DFT results

NaLiS (P4/nmm) / HSE06 / computed energy band gap: 4.28 eV
Ni3OsO6 (R3) / r2SCAN / computed energy band gap: 0.00 eV
BeZnB4C4 (Pm) / HSE06 / computed energy band gap: 1.06 eV
Ti2S3 (Cmc21) / r2SCAN / computed energy band gap: 0.00 eV
PtRuSiS3 (P21) / HSE06 / computed energy band gap: 0.81 eV
Ba3AsI3 (P21/m) / r2SCAN / computed energy band gap: 1.76 eV
ferroelectric lithium niobate / DD-r2SCANH with spin-orbit coupling / computed energy band gap: 5.74 eV [observed: optical gap = 3.83 eV (optical absorption)]
K3CuO2 (P42/mnm), nonmagnetic calculation / r2SCAN / computed energy band gap: 2.09 eV
calcium orthotellurate (Ca3TeO6) (R-3) / HSE06 / computed energy band gap: 4.96 eV
RaBa2Cl6 (Immm) / r2SCAN0 / computed energy band gap: 7.73 eV
Cd2GeSe4 (Pnma) / HSEsol / computed energy band gap: 1.30 eV
GeVO4 (Pmmm) / r2SCAN+U / computed energy band gap: 0.12 eV